{"formula": "PbSe", "case": "sheet", "xc": "PET-OMat-S (machine-learned potential)", "lowest optical phonon frequency at Γ (imaginary shown as negative) [cm-1]": 29.97}
{"formula": "tetragonal Ba2CuSe6Te", "sg": "I4/m", "xc": "LDA", "density of electronic states g(E) within roughly 0.2 eV on either side of the Fermi level [states/eV per atom]": 0.247}
{"formula": "cubic perovskite O3SrTi", "xc": "PW91", "CBM effective mass [m_e]": 0.54, "measured": "electron mass = 1.8 mₑ (roughly, a density-of-states mass, at light doping, below 9 K, from the electronic specific heat, on Nb-doped single crystals)"}
{"formula": "NbWO4", "sg": "P21/c", "case": "at 4 GPa", "xc": "PW91", "density of electronic states g(E) within roughly 0.4 eV on either side of the Fermi level [states/eV per atom]": 0.920}